At the r2SCAN level, WMo2TaO8 in P2/m shows a minimum first-shell distance around Ta of 1.999 Å and a longest Ta bond length in the first coordination shell of 2.028 Å.
According to PBEsol, Cu7Ni3 in Cm, no. 8 has a calculated VBM–CBM gap of 0.00 eV.
According to mTASK, C14H12CoN2O10 in P-1 (at 8 GPa) has a highest spin magnetic moment among all atomic sites of 0.038 μ_B.
According to PBEsol, GeSiO4 in C2221 (+1.5% biaxial strain in the (010) plane) has an average volume per atom of 15.0 Å³ per atom.
At the optB88-vdW level, As2O9S2 in P21/c, no. 14 (at 2 GPa) (remark: doubtful) shows a directionally averaged hole effective mass (harmonic mean) of 2.314 m_0.
At the r2SCAN level, HfWTi2Si4 in Pmm2 (at 12 GPa) shows an a-axis length of 2.982 Å, a lattice parameter b of 8.107 Å, a length of lattice vector c of 4.769 Å, a crystal density of 8.216 g/cm3, a mean nearest-neighbour (NN) spacing of 2.581 Å and a minimum first-shell distance around Ti of 2.548 Å.
According to PET-OMAD-S (machine-learned potential), AgAl3Au2In in Amm2, no. 38 has a formation energy of -0.09 eV per atom.
According to PBEsol, Cu2GeSeTe3Zn in Cm, no. 8 (P1 order with 50% unlike pairs) has an average volume per atom of 25.3 Å³ per atom.
According to LDA, Bi2O2Se in I4/mmm, no. 139 has a m_e* of 0.15 m_0. When it is measured, the electron mass is 0.14 m_e (body-centred tetragonal, single crystal, in the basal plane, 10 K, ARPES).
At the PBEsol level, AgCo2Hf2 in P4/mbm, no. 127 shows a K_0 of 162 GPa.
At the HSE06 level, B-Nb2O5 in C2/c shows a calculated minimum direct energy gap of 4.217 eV. When Nb2O5 (orthorhombic, Pbam) is measured, the band gap is 3.5 eV.
At the SevenNet-l3i5 (machine-learned potential) level, γ-O3W shows an average volume per atom of 14.3 Å³ per atom. Experiment gives it a volume of 13.22 Å³/atom (diffraction).
According to r2SCAN, Ag3Co3NiRu in P1, no. 1 (P1 order with 47% unlike pairs) (remark: doubtful) has an energy relative to the P1 ordering with 40% unlike pairs of 3.976 meV per atom.
According to RS-DDH, CdKRbTe in F-43m, no. 216 has a calculated minimum direct energy gap of 2.093 eV.
At the r2SCAN level, Br3PbTl in Pnma, no. 62 shows a m_e* of 0.42 m_0.
At the RS-DDH level, Ca3In2O6 in I4/mmm, no. 139 (at 6 GPa) shows a calculated minimum direct energy gap of 4.307 eV and a median ħω of optical transitions of 10.16 eV.
At the HSE06 level, 6H-SZn in P63mc, no. 186 (+2% biaxial strain in the (10-10) plane) shows a length of lattice vector c of 19.17 Å, a crystal density of 3.965 g/cm3, a mean nearest-neighbour (NN) spacing of 2.354 Å, a minimum first-shell distance around S of 2.354 Å, a longest S bond length in the first coordination shell of 2.381 Å and a strain along the (10-10) plane normal of -1.560 %. Experiment gives unstrained SZn (6H, P63mc) a = 3.82, c = 18.71 Å and a density of 4.099 g/cm³.
At the HSE06 level, Cs2Cu2Te4Zr in C2, no. 5 (remark: doubtful: it includes the strain energy of another functional's geometry) shows an energy relative to the C222 ordering with 100% unlike pairs of 129.9 meV per atom.
At the r2SCAN+rVV10 level, NbWMoS6 in P3m1 shows a C33 of 49.06 GPa, a C44 of 15.50 GPa and a Poisson's ratio ν_H in the Hill approximation of 0.232.
At the LDA level, Ba2YZrO6 in C2/m (at 10 GPa) (remark: doubtful: the average over energy may be far from the value at the Fermi level itself, and can even change the other way) shows a DOS within ~0.2 eV of E_F of 1.036 states/eV per atom.
According to r2SCAN, Ca2P3Pt7Zr in I-4m2, no. 119 has a DOS within ~0.4 eV of E_F of 0.324 states/eV per atom.
According to PBEsol, Ir3Pt3W2 in P-6m2, no. 187 (on the lattice of W2Ir3Co3) has a DOS within ~0.2 eV of E_F of 0.756 states/eV per atom.
At the HSE06 level, As3Ba in P21/c, no. 14 (on the lattice of BaP3) shows a calculated minimum direct energy gap of 1.591 eV, a directionally averaged hole effective mass (harmonic mean) of 0.799 m_0 and a median ħω of optical transitions of 3.986 eV.
According to PBEsol, Sc3Ga3WO12 in R3 has an average volume per atom of 10.8 Å³ per atom.